compound & space group & system & functional & remark & result & measured \\
\hline
Co2Pt & Cmcm & -3.6% uniaxial strain along [100], other dimensions held & DFT (PBEsol) & - & DOS within ~0.2 eV of EF 0.776 states/eV per atom; spin polarization near EF -60.23 %; highest spin magnetic moment among all atomic sites 1.710 μB; spin-orbit-induced magnetic anisotropy energy (positive for an easy axis) 0.437 meV per atom; MAE per unit volume (positive for easy-axis anisotropy) 6.010 MJ/m³; orbital magnetic moment of the most magnetic element 0.049 μB & - \\
Ti2Cu3 & I4/mmm & - & HISS & - & DOS within ~0.2 eV of EF 0.375 states/eV per atom; spin polarization near EF -9.96 %; highest spin magnetic moment among all atomic sites 0.798 μB & - \\
SrNiCuSi & P63mc & +0.8% uniaxial strain along [11-20] & v2-sregTM & - & DOS within ~0.2 eV of EF 0.451 states/eV per atom & - \\
Ba2TcSe4 & I4/mmm & -1.2% biaxial strain in the (100) plane & DFT (PBEsol) & - & DOS within ~0.2 eV of EF 0.658 states/eV per atom; strain energy per atom 2.480 meV per atom; mean in-plane stress (negative in compression) -1.145 GPa & - \\
TmMn2Ge2 & I4/mmm & +1.5% biaxial strain in the (110) plane & hybrid DFT (HSE06) & - & DOS within ~0.2 eV of EF 0.235 states/eV per atom; spin polarization near EF -28.91 %; highest spin magnetic moment among all atomic sites 3.728 μB & unstrained TmMn2Ge2 (I4/mmm): ordered moment = 6.63 μB (polycrystal, for Tm, 2 K, neutron powder diffraction) \\
ordered Cd0.5Mg0.5S0.5Te0.5 & I-4m2 & - & hybrid DFT (HSE06) & doubtful: the average over energy may be far from the value at the Fermi level itself, and can even change the other way & DOS within ~0.2 eV of EF 0.026 states/eV per atom & - \\
CeV2 & P6/mmm & - & DFT (r2SCAN) & - & DOS within ~0.2 eV of EF 1.746 states/eV per atom; average band velocity magnitude at EF 2.335 10⁵ m/s; stiffness matrix element C11 143.5 GPa; stiffness matrix element C12 101.8 GPa; stiffness matrix element C13 65.31 GPa; stiffness matrix element C33 105.2 GPa & - \\
Pd2Se3 & R-3m & - & rev-vdW-DF2 & - & DOS within ~0.2 eV of EF 0.352 states/eV per atom & - \\
NbCu2Al & P4/mmm & - & DFT (r2SCAN) & doubtful & DOS within ~0.2 eV of EF 0.510 states/eV per atom; average band velocity magnitude at EF 5.727 10⁵ m/s & - \\
Mg3La3NiPd2 & P-62m & - & AM05 & - & DOS within ~0.2 eV of EF 0.770 states/eV per atom & - \\
Ru4ZnGa5 & P4/mmm & - & HISS & - & DOS within ~0.2 eV of EF 0.234 states/eV per atom & - \\
TaCo3 & Pmmn & - & DFT (r2SCAN) & - & DOS within ~0.2 eV of EF 0.718 states/eV per atom; spin polarization near EF -50.78 %; G_VRH 89.11 GPa; polycrystalline Young's modulus (Hill) 234.9 GPa; highest spin magnetic moment among all atomic sites 1.500 μB; Poisson's ratio (Voigt–Reuss–Hill average) 0.318 & - \\
Ba2TiSnS6 & P4mm & -1.6% biaxial strain in the (001) plane & DFT-LDA & doubtful: it relaxed to a cell whose proportions differ from the given one's by over 8% & DOS within ~0.2 eV of EF 0.280 states/eV per atom; strain energy per atom 2.645 meV per atom; mean in-plane stress (negative in compression) -0.925 GPa & - \\
D019 MoCo3 & - & - & vdW-DF-cx & - & DOS within ~0.2 eV of EF 0.863 states/eV per atom; spin polarization near EF -1.97 %; highest spin magnetic moment among all atomic sites 0.281 μB & - \\
TiTa2Mo & Immm & - & DFT (PBEsol) & - & DOS within ~0.2 eV of EF 1.129 states/eV per atom; average band velocity magnitude at EF 4.054 10⁵ m/s; G_VRH 72.49 GPa; polycrystalline Young's modulus (Hill) 193.2 GPa; Poisson's ratio (Voigt–Reuss–Hill average) 0.332; aggregate compressional wave velocity VP 4.787 km/s & - \\
Cd3N2 & P-3m1 & - & DFT (PBEsol) & - & DOS within ~0.2 eV of EF 0.099 states/eV per atom & - \\